Calculated properties

formula & symmetry & system & measured & theory & remark & result \\
\hline
hexagonal Zr$_2$Al$_3$C$_4$ & #194 & shear strain of +4.5% between the [0001] and [11$\bar{2}$0] directions & - & TPSS & - & density of states within about 0.4 eV of the Fermi energy 0.112 states/eV per atom \\
monoclinic ordered SnS$_{0.75}$Se$_{0.5}$Te$_{0.75}$ & #6 & -3.6% strain along the [010] axis, no transverse cell relaxation & - & vdW-DF2 & - & density of states within about 0.4 eV of the Fermi energy 0.337 states/eV per atom \\
tetragonal Mn$_3$GaN & #123 & biaxial ε$_∥$ = -3%, (001) plane & unstrained Mn3GaN (cubic, Pm-3m): ordered moment 2.34 μB (for Mn, 4.2 K) & PBEsol & not the ground state & density of states within about 0.4 eV of the Fermi energy 0.929 states/eV per atom; largest local spin magnetic moment μ$_{spin}$ 1.174 μB; E$_{strain}$ 31.57 meV/atom; average in-plane stress (tensile positive) -17.08 GPa \\
monoclinic ordered Ta$_{1.5}$Nb$_{1.5}$CN$_2$ & #6 & - & - & LDA & - & density of states within about 0.4 eV of the Fermi energy 0.251 states/eV per atom \\
trigonal Ti$_3$Mo$_3$C$_2$N$_4$ & #164 & - & - & PBEsol & - & density of states within about 0.4 eV of the Fermi energy 0.457 states/eV per atom \\
orthorhombic ordered Zr$_{0.5}$Ti$_{0.5}$Si$_2$ & #59 & biaxial ε$_∥$ = +2%, (010) plane & - & r2SCAN & - & density of states within about 0.4 eV of the Fermi energy 0.262 states/eV per atom; E$_{strain}$ 9.312 meV/atom; average in-plane stress (tensile positive) 4.812 GPa \\
hcp Ni & - & magnetic ordering: ferromagnetic & Ni (Fm-3m): ordered moment 0.6 μB (for Ni, reduced to saturation at 0 K) & PBEsol & - & density of states within about 0.4 eV of the Fermi energy 1.658 states/eV per atom; spin polarisation in the vicinity of the Fermi level -70.11 %; largest local spin magnetic moment μ$_{spin}$ 0.643 μB \\
orthorhombic ordered Ta$_{0.5}$Nb$_{0.5}$WSe$_4$ & #25 & biaxial ε$_∥$ = -3.6%, (010) plane & - & LDA & - & density of states within about 0.4 eV of the Fermi energy 0.406 states/eV per atom \\
GePtS2Se2 & P3m1 & - & - & PBE+D3(BJ) & - & density of states within about 0.4 eV of the Fermi energy 0.184 states/eV per atom \\
monoclinic Co$_3$Ni$_5$Si$_8$ & #6 & - & - & LAK & - & density of states within about 0.4 eV of the Fermi energy 0.301 states/eV per atom \\
orthorhombic MgFeCr$_4$O$_8$ & #44 & [100] axis strained uniaxially by +1.5% & - & PBE & doubtful & density of states within about 0.4 eV of the Fermi energy 0.212 states/eV per atom; spin polarisation in the vicinity of the Fermi level -99.12 % \\
orthorhombic TaNb$_2$N$_3$ & #38 & [100] axis strained uniaxially by +1% & - & PBE & - & density of states within about 0.4 eV of the Fermi energy 0.193 states/eV per atom; E$_{strain}$ 1.735 meV/atom; uniaxial stress (tension positive) 5.378 GPa \\
HfZr2TaO8 & P-4m2 & -3% biaxial strain in the (100) plane & - & LAK & doubtful & density of states within about 0.4 eV of the Fermi energy 0.295 states/eV per atom \\
orthorhombic CaFe$_2$O$_4$ & #63 & - & CaFe2O4 (Pnma): ordered moment 4 μB (for Fe, 4.2 K) & PBE & - & density of states within about 0.4 eV of the Fermi energy 0.542 states/eV per atom; spin polarisation in the vicinity of the Fermi level -22.00 %; largest local spin magnetic moment μ$_{spin}$ 3.612 μB \\
NbTi3O8 & P2/m & - & - & r2SCAN & - & density of states within about 0.4 eV of the Fermi energy 0.329 states/eV per atom \\
monoclinic GaAlNP & #8 & - & - & PBEsol & - & density of states within about 0.4 eV of the Fermi energy 0.038 states/eV per atom \\